DFT results

[r2SCAN+D3(BJ)] trigonal Se (P3121): min. optical phonon freq. at Γ (imag. as negative) = 107.1 cm⁻¹, orientation-averaged phonon thermal conductivity at room temperature = 2.042 W/m-K, κ_ph ∥ c at room temperature = 4.514 W/m-K, mean κ_lat of the monoisotopic crystal at room temperature = 2.079 W/m-K; vs experiment: thermal conductivity 2.04 W/(m K) (hexagonal, 298 K), thermal conductivity 4.52 W/(m K) (along c, 300 K, compiled reference value)
[r2SCAN] CuScSi₂O₆ (R32): min. optical phonon freq. at Γ (imag. as negative) = -136.5 cm⁻¹